| compound | symmetry | functional | calculated band gap [eV] | expt. |
|---|---|---|---|---|
| Ag5IO6 | R-3c | revTPSS | 0.10 | band gap 1.4 eV (optical) |